Calculated properties

SrCa5Te6 in C2/m
functional: PBEsol
computed band gap: 1.38 eV

Cu2 Ru1 in P-3m1
functional: LAK
density of states within about 0.2 eV of the Fermi level: 0.788 states/eV per atom
mean Fermi velocity: 4.417 10⁵ m/s

diindium trioxide (In2O3) in C2/m
functional: PET-OMAD-S (machine-learned potential)
volume: 12.3 Å³ per atom
observed: In2O3 (R-3c): volume = 12.61 Å³/atom (diffraction)

Co1 Cu1 Ni1 in I4mm
functional: r2SCAN
computed band gap: 0.00 eV

O1 Sm1 Sn1 in P4/nmm
functional: HSE12s
computed band gap: 0.00 eV

zirconium(II) iodide (ZrI2) in P-3m1
functional: MN12-SX
computed band gap: 0.00 eV
observed: ZrI2 (α (β-MoTe2 type), P21/m): band gap = 0.1 eV (approximate, electrical)

Ba1 O1 Se2 in P-421m
functional: MACE-MPA-0 (machine-learned potential)
lowest optical phonon at the zone centre (negative if imaginary): -59.00 cm⁻¹

In1 P1 Rb1 in C2/m
functional: LDA
hole mass (harmonic mean over directions): 0.462 m_e

Nb2 P4 Si4 Ta1 W1 in I4mm
functional: r²SCAN+SOC
computed band gap: 0.00 eV

C4H6As10 in P21/c, under an applied pressure of 2 GPa
functional: r²SCAN+D3(BJ)
remark: doubtful: the gap is so narrow that the bands may be crossed or inverted
computed band gap: 0.06 eV

LuCo3CuC in P6/mmm
functional: PBEsol+DMFT
largest lasting moment of a d shell in the paramagnet: 0.216 μB
largest instantaneous moment of a d shell: 1.432 μB
mass enhancement of the quasiparticles: 1.427

Mg3Pt3Ga2 in Immm
functional: PET-OMat-S (machine-learned potential)
bulk modulus: 99 GPa